First-principles data

monoclinic Nb₂Re₂S₇Te (Pm) by HISS -> theoretical electronic band gap 1.1 eV
Pd8TeSe (C2) by r2SCAN+rVV10 -> DOS within ~0.2 eV of EF 0.657 states/eV per atom
monoclinic C₂N₄O₄Se₃ (C2/c), lattice fixed to that of C₂N₄O₄S₃ by rVV10 (remark: doubtful) -> conduction-band effective mass 1.74 m0
Cs2KHS2O8 (C2/m) by DD-r2SCANH+SOC -> theoretical smallest direct gap 9.967 eV
rhombohedral Al₅Co₂Ru₃ (R3̄m) by PET-OMat-S (machine-learned potential) -> frequency of the lowest Γ-point optical mode (negative values denote imaginary frequencies) 112.2 cm^-1
La2Pt3Pd4 (Fmmm) by PBEsol -> heat of formation -0.8 eV atom⁻¹
tetragonal Nb₃Te₂ (I4/mmm), uniaxial strain ε = +1.5% along [110] by LDA -> DOS within ~0.2 eV of EF 0.514 states/eV per atom
monoclinic Br₆CoPt (C2/m), magnetic moments reversed on every other (001) plane by r2SCAN -> net magnetization 0.0 μ_B/atom
trigonal AgCo (P3m1), lattice fixed to that of CoCu by PBEsol -> theoretical electronic band gap 0.0 eV
orthorhombic Li₃NbS₂Se₂ (Cmm2), +1.6% isotropic strain within the (100) plane by PET-OMat-S (machine-learned potential) -> volume 30 Å³/atom
orthorhombic B₄Mn₂W (Immm), +1.5% isotropic strain within the (010) plane by PBEsol -> net magnetization 0.5 μ_B/atom
MnCu3 (Pm-3m) by revTPSS (remark: not the ground state) -> theoretical electronic band gap 0.0 eV
orthorhombic N (Immm), under an applied pressure of 6 GPa by HSE06+D3 (remark: doubtful: two programs disagree under rev-vdW-DF2) -> lattice parameter c 4.209 Å
CaIn2Te4 (I422), -4.5% biaxial strain in the (001) plane, other dimensions held by revTPSS -> conduction-band effective mass 0.26 m0
orthorhombic Cd₂HfN₄Zr (Cmmm) by PET-OMAD-S (machine-learned potential) -> volume 12 Å³/atom
rhombohedral BrCl₂IMn₂ (R3m), uniaxial [0001] strain of +1%, laterally clamped by HSE06 -> net magnetization 1.7 μ_B/atom
rhombohedral S₂Sn (R3̄m), under an applied pressure of 4 GPa by r2SCAN+D3(BJ) -> volume 21 Å³/atom
α-HgS by rev-vdW-DF2 -> direction-averaged hole mass mh (harmonic mean) 1.158 m0
orthorhombic Bi₃CoMn (Cmmm), +1.8% [001]/[010] shear strain by PET-OMat-S (machine-learned potential) -> strain energy 0.141 meV per atom, tangential stress 0.082 GPa
Au3CuS2 (I41/amd) by PET-MAD-S 1.6 (machine-learned potential) -> frequency of the lowest Γ-point optical mode (negative values denote imaginary frequencies) 28.47 cm^-1
tetragonal HgMg₂Te₅Zn₂ (I4̄m2) by TASK -> theoretical electronic band gap 2.1 eV
monoclinic CoNi₄Sn (C2/m) by v2-sregTM -> net magnetization 0.5 μ_B/atom
tetragonal CoHf₅Os₄ (P4/mmm), -3% isotropic strain within the (001) plane by r2SCAN (remark: doubtful) -> degree of spin polarisation around EF 35.91 %
orthorhombic O₄TaY (Cmc2₁) by SevenNet-l3i5 (machine-learned potential) (remark: without LO-TO splitting) -> highest phonon wavenumber at q = 0 (without LO–TO splitting) 884 cm^-1; vs measured: O4TaY (M fergusonite (monoclinic)): highest zone-centre phonon 825 cm⁻¹ (Raman-active modes only, Raman spectroscopy)
orthorhombic AlIn₂Sb₃ (Imm2) by r2SCAN (remark: doubtful: the cell may not be fully relaxed) -> length of lattice vector b 35.37 Å, lattice parameter c 6.081 Å, min. Al–1NN distance 2.812 Å, maximum first-shell Al–neighbour separation r_max 3.723 Å
hexagonal Hf₆Sb₂V (P6̄2m) by MACE-MPA-0 (machine-learned potential) -> frequency of the lowest Γ-point optical mode (negative values denote imaginary frequencies) 61.37 cm^-1
hexagonal CuFeO₂ (P6₃/mmc), moments alternating up-down-up-down by WC -> maximum atom-resolved spin moment 1.055 μB, ΔE vs. the FM-start solution 4.121 meV per Fe atom; vs measured: CuFeO2 (R-3m): ordered moment 4.4 μB (for Fe, by neutron diffraction)
triclinic CH₃F₂NOS (P1̄), +1% isotropic strain within the (100) plane by HSE06+D3 -> theoretical electronic band gap 7.0 eV
monoclinic LaN₄Sr₅ (C2/m), -0.5% isotropic strain within the (100) plane by r2SCAN -> cell length a 16.68 Å, length of lattice vector b 3.778 Å, lattice parameter c 7.727 Å, density 4.392 g cm⁻³, mean nearest-neighbour distance 2.559 Å, min. Sr–1NN distance 2.507 Å
tetragonal Hf₂Ta₅ (I4/mmm) by PET-OMAD-S (machine-learned potential) -> volume 19 Å³/atom
triclinic AlBrI₂ (P1̄), under an applied pressure of 8 GPa by vdW-DF-cx -> theoretical smallest direct gap 1.008 eV
monoclinic Br₃In₂Na (C2/c), ordered, space group C2, 56% unlike pairs by r2SCAN (remark: doubtful) -> direction-averaged hole mass mh (harmonic mean) 0.501 m0